rev-vdW-DF2 run on δ-GaSe finished: hole mass (harmonic mean over directions) = 0.191 m_e [measured: GaSe (P63mc): hole mass = 1.33 m_e (film, 2 layers, in the basal plane, room-temperature ARPES)]
PBE run on Cd3SeTe2 in I-4m2, neutral Cd vacancy (next to 4 Te), 30-atom cell, from the pure elements (remark: doubtful: it includes the strain energy of another functional's geometry) finished: formation energy = 2.02 eV
r2SCAN+rVV10 run on 3R-MoSe2 in R3m, no. 160, 2D sheet, 3L (remark: doubtful) finished: ionization potential = 5.22 eV
WC run on zinc-blende InSb finished: calculated gap between filled and empty levels = 0.000 eV
r2SCAN run on cubic TiSrO3 in Pm-3m, no. 221, La on the Sr site (La_Sr), sublattice concentration 1/8 (remark: doubtful: the cell's symmetry or starting geometry may have kept it from a lower structure) finished: mean distance from the doped site to its 12 nearest neighbours = 2.723 Å
PBEsol run on AlScCO in R-3m, no. 166, P on the C site (P_C), sublattice concentration 1/8 (remark: doubtful) finished: substitution energy = 0.05 eV
PBEsol run on Sc2InGaN4 in P21/m, (010) surface, 7.9 Å film finished: electron affinity = 3.35 eV
PET-OMat-S (machine-learned potential) run on GaMnNi2 in I4/mmm, no. 139, (100) surface, d_slab = 7.6 Å finished: surface energy = 1.79 J/m2